Calculated properties

The (010) surface of BaPd2Al5 (Immm) (14.6 Å film) was studied in r2SCAN+SOC, where its electronic density of states near the Fermi level (within about 0.2 eV) equals 0.357 states/eV per atom.

A (100)-oriented surface of HfGaAl (P4/nmm) (3.8 Å thin film) was studied in r²SCAN (remark: doubtful), where its electronic density of states near the Fermi level (within about 0.2 eV) equals 0.853 states/eV per atom.

Within r²SCAN, Si<sub>Ge</sub> in CoAlGe (P4/nmm) (1 in every 8 substituted) is found to have a substitution energy E<sub>sub</sub> of -0.4 eV.

A neutral As vacancy in CsH6AsC2Se2 (C2/c) (48-atom cell, from the pure elements) was studied in r2SCAN+rVV10, where its E<sub>f</sub> equals 1.8 eV.

A (11-20)-oriented surface of SrAs (P-6m2) (14.4 Å thin film) was studied in HLE17, where its ionisation energy equals 3.1 eV.

Within HSE06+D3(BJ), alpha-BiI (C2/m) is found to have a theoretical widest DOS gap near the Fermi level E<sub>F</sub> of 1.149 eV and a theoretical energy gap between occupied and unoccupied states of 1.149 eV. Experiment gives it a band gap of 0.17 eV (roughly, a direct gap, at 80 K, by angle-resolved photoemission, on a single crystal).

Within HISS+SOC, Te substituting for Se (4-fold site) in CuBiSe2 (Pnma) (1 in 16) is found to have a theoretical widest DOS gap near the Fermi level E<sub>F</sub> of 0.849 eV and a theoretical energy gap between occupied and unoccupied states of 0.849 eV.

Within HSE06+BSE, BaPbAl4S8 (P422) is found to have a n(589 nm) with excitonic effects of 2.513.

ordered Mg<sub>0.5</sub>Cd<sub>0.5</sub>Se (Cm) was studied in PBEsol, where its V/N equals 27 Å3/atom.

Within AM05, H<sub>O</sub> (site 1 of 3) in magnesium orthovanadate (Mg<sub>3</sub>V<sub>2</sub>O<sub>8</sub>) (Cmce) (1 in every 16 substituted) is found to have a net spin magnetization integrated over the cell of 1 Bohr magnetons and a largest local spin magnetic moment μ<sub>spin</sub> of 0.789 Bohr magnetons.

Hg substituting for Cu in 2H-YCuO2 (P63/mmc) (1 in 8) was studied in r2SCAN+rVV10, where its theoretical widest DOS gap near the Fermi level E<sub>F</sub> equals 1.030 eV and its theoretical energy gap between occupied and unoccupied states equals 0.402 eV. Experiment gives undoped YCuO2 (phase not stated) an optical gap of 3.5 eV.

The (11-20) surface of Nb2GaC MAX phase (P63/mmc) (6.2 Å film) was studied in r²SCAN, where its surface energy per unit area equals 2.5 J m-2.